Simulation summary

Crystal & Space group & Method & r2SCANh band gap [eV] & ΔEg (smallest vertical gap minus band gap, r²SCANh) [eV] & lab value \\
\hline
Na2Mn3O7 & P-1 & r²SCANh & 3.06 & 0.03 & - \\
Fe9O10 & P-1, #2 & r²SCANh & 0.99 & 0.30 & - \\
TlFeO3 & Pnma, #62 & r²SCANh & 1.24 & 0.40 & - \\
Ag3V4O12 & P1, #1 & r²SCANh & 0.63 & 0.00 & - \\
defect chalcopyrite MnGa2S4 & - & r²SCANh & 3.46 & 0.00 & band gap = 3.75 eV (single crystal, along c, spectroscopic ellipsometry) \\
LuVO3 & Pnma, #62 & r²SCANh & 1.75 & 0.01 & - \\
LiMnAlF6 & P321, #150 & r²SCANh & 5.83 & 0.00 & - \\
hexagonal FeInO3 & P63/mmc & r²SCANh & 2.57 & 0.03 & - \\